Simulation summary

Task: estimate the rev-vdW-DF2 result for ordered CdS0.5Se0.5 [P-4m2, tetragonal] (+2% uniaxial strain along [001], other dimensions held).
Answer: mean electron effective mass 0.06 electron masses

Q: What does PET-OMAD-S (machine-learned potential) give for Ti2AlN [P63/mmc] (-2.4% biaxial strain in the (0001) plane)?
A: The energy relative to the unstrained cell is 14.23 meV/atom and the mean in-plane stress, positive in tension is -7.764 GPa.

In the lab, MoCaO4 (I41/a) shows a highest zone-centre phonon of 877 cm⁻¹ (Raman spectroscopy).
Task: estimate the PET-OMAD-S (machine-learned potential) result for powellite (MoCaO4) (remark: without LO-TO splitting).
Answer: highest zone-center phonon frequency 862 cm⁻¹

In experiments on unstrained SiC (3C, F-43m), the hole mass is 0.45 m_e.
Task: estimate the DFT (r2SCAN) result for 3C-SiC [F-43m] (+3.6% shear strain between [001] and [110]).
Answer: hole mass (harmonic mean over directions) 0.487 m_e